Simulation summary

Calculations on hexagonal Ti₅Si₃ with r2SCAN yield a cell volume per atom of 15.3 Å3/atom. In experiments on it, the volume is 15.57 Å³/atom (diffraction).